DFT results

crystal; space group; experimental value; functional; remark; formation energy from the elements [eV per atom]
AgGaTi6; #187; -; PET-OMat-S (machine-learned potential); -; -0.11
ZrSi5C6; R3; -; LAK; doubtful: it includes the strain energy of another functional's geometry; -0.19
CoFeTa4; #97; -; r2SCAN; -; -0.07
Au2InMg3; #123; -; HSE06; doubtful: it includes the strain energy of another functional's geometry; -0.44
Ge2PbSi8Sn; #1; -; HSE06; -; 0.12
PtNi2Ga; I-4m2; -; r2SCAN; -; -0.36
O6SiSrTe; #188; -; mBEEF; -; -2.41
InSbSe3; #11; -; HSE06+D3(BJ); -; -0.46
MgPb2S2Se; I4/mmm; -; SCAN; -; -0.87
HfSnSe4; C2/m; -; OFR2; doubtful: it includes the strain energy of another functional's geometry; -0.87
NaLi2Se9; Imm2; -; r2SCAN+D3(BJ)-ATM; -; -0.46
CdMg3S3Se; #160; -; r2SCAN+D3(BJ)-ATM; doubtful: it includes the strain energy of another functional's geometry; -1.42
AlGa4N5; #82; -; LDA; doubtful: it includes the strain energy of another functional's geometry; -1.15
CCa2IrZn; #123; -; vdW-DF-cx; -; -0.27
Al3As2InN2; #8; -; HSE06; -; -0.38
AsCuS; #31; AsCuS (Pnma): formation enthalpy -64.3 kJ/mol (at 298 K, by electromotive force measurements); BEEF-vdW; -; -0.08
YCu4Ag; F-43m; -; GAM; -; -0.13
Hf2InNb2; #139; -; optB86b-vdW; -; -0.12
C4TaTi7; #160; -; r2SCAN+SOC; -; -0.77
Sc2Mn2CoNi3; Fmmm; -; HSE06; -; -0.46
CGe2Pt3Ti3; #119; -; rev-vdW-DF2; doubtful: it includes the strain energy of another functional's geometry; -0.38
Nb3Mo2Rh; P4/mmm; -; PET-OMAD-S (machine-learned potential); -; -0.21
AuCl2HNa4; #10; -; PBEsol+D3; -; -0.94
Mg3WP3; Cmcm; -; r2SCAN+rVV10; doubtful: it includes the strain energy of another functional's geometry; -0.18